Computed values

Within HSE, Al1 Ga1 In2 S6 [P1] is found to have a calculated min. direct gap of 2.768 eV.
Within GGA-PBEsol, Ca2 I1 In1 O6 [R3] is found to have a wavenumber of the lowest-lying optical phonon at the Brillouin zone centre (negative if imaginary) of 77.56 cm⁻¹.
Ba1 Bi2 Ca4 O2 [Pmm2] was studied in MS1, where its mean atomic volume equals 27 Å³ per atom.
CsCl-type FeSi (-1% biaxial strain parallel to (111)) was studied in r²SCAN, where its cell length a equals 2.717 Å, its mass density equals 6.947 g/cm3, its average distance from each atom to its closest neighbor equals 2.343 Å, its shortest Si–neighbor distance in the first coordination shell equals 2.343 Å, its longest Si–X distance (X = first-shell neighbor) equals 2.385 Å and its lattice strain perpendicular to the (111) planes equals 0.997 %. Measurements on FeSi (Pm-3m) find a = 2.77 Å (film, X-ray diffraction). Measurements on unstrained FeSi (P213) find a density of 6.1 g/cm³ (300 K).
Within r²SCAN+SOC, Rh2 Ta1 Zn1 [P4/mmm] is found to have a D(E) averaged from about 0.2 eV below to about 0.2 eV above EF of 0.724 states/eV per atom and a mean magnitude of the group velocity on the Fermi surface of 4.426 10⁵ m/s.
Within SevenNet-0 (machine-learned potential), B20 PtAl [P213] (strained +2.25% in shear between [110] and [001]) (remark: without LO-TO splitting) is found to have a maximum zone-center phonon frequency (no LO-TO splitting) of 303 cm⁻¹.
Within HSE06+D3(BJ), InGaS2Se [Cmc21] (-2.25% uniaxial strain along [010], other dimensions held) (remark: without LO-TO splitting) is found to have a maximum zone-center phonon frequency (no LO-TO splitting) of 403 cm⁻¹.
Ba1 Pb3 S4 [Cmmm] (ε_[010] = -1.6%, uniaxial) was studied in GGA-PBEsol (remark: doubtful), where its average electronic part of the relative permittivity equals 12.24 and its n_avg (long-wavelength limit, mean over directions) equals 3.498.
Al1 Au2 Ba1 Ca1 [I-4m2] was studied in LDA+SOC, where its D(E) averaged from about 0.2 eV below to about 0.2 eV above EF equals 0.659 states/eV per atom.
Within DFT-LDA, S1 Sc2 Se3 Y2 [Pm] (under biaxial strain of -3% in the (001) plane, other dimensions fixed) is found to have a D(E) averaged from about 0.2 eV below to about 0.2 eV above EF of 0.272 states/eV per atom, a strain energy Es of 26.64 meV per atom and an average in-plane normal stress (+ tensile, − compressive) of -7.505 GPa.
C3 Cr1 Si1 Ta1 [P3m1] was studied in SCAN+rVV10, where its magnetic moment per atom equals 0.4 Bohr magnetons per atom.
Within r²SCAN, Al1 Ga2 In1 P4 [Pmm2] is found to have an average distance d_avg from Al to the 4 nearest atoms of 2.373 Å.
Mo1 Nb1 Ti1 Zn1 [P4mm] (-3% [001] uniaxial strain, lateral dimensions fixed) was studied in r²SCAN, where its wavenumber of the lowest-lying optical phonon at the Brillouin zone centre (negative if imaginary) equals 151.0 cm⁻¹.
Within WC, Cr1 N1 [P-6m2] is found to have a calculated band gap of 0.0 eV.
Within DFT-LDA, MgCdTe2 [I-42d] is found to have a formation energy per atom of -0.6 eV per atom.
Within HSE, Hf1 O2 [Pa-3] is found to have a wavenumber of the lowest-lying optical phonon at the Brillouin zone centre (negative if imaginary) of -135.1 cm⁻¹.
Ba3 O9 Sn1 Ti2 [P-3m1] was studied in r²SCAN, where its formation energy per atom equals -3.1 eV per atom.
Within evGW0@r²SCAN, K1 O1 Rb5 S1 Te1 [P4mm] is found to have a calculated min. direct gap of 2.019 eV.
Au1 Ir2 Ti1 [P4/mmm] (at the lattice parameters of TiIr2Cu) was studied in r²SCAN, where its calculated band gap equals 0.0 eV.
Al1 In1 Li2 S4 [I-42m] was studied in r²SCAN, where its harmonic mean of the directional hole effective masses equals 1.361 m_0 and its highest Γ-point phonon frequency of the simulation cell equals 460.5 cm⁻¹.
Within r²SCAN+rVV10+SOC, Ag1 Pb1 S2 Se1 Y1 [Cmcm] is found to have a calculated min. direct gap of 1.752 eV.
Co1 Fe1 Ga1 Hf1 [F-43m] was studied in PET-OMat-S (machine-learned potential), where its wavenumber of the lowest-lying optical phonon at the Brillouin zone centre (negative if imaginary) equals 184.7 cm⁻¹.
Within PET-MAD-S 1.6 (machine-learned potential), Lu2 O2 Se1 [P-3m1] is found to have a mean atomic volume of 16 Å³ per atom.
Au2 Ga1 In1 Te4 [P1] was studied in r²SCAN+D3(BJ), where its formation energy per atom equals -0.2 eV per atom.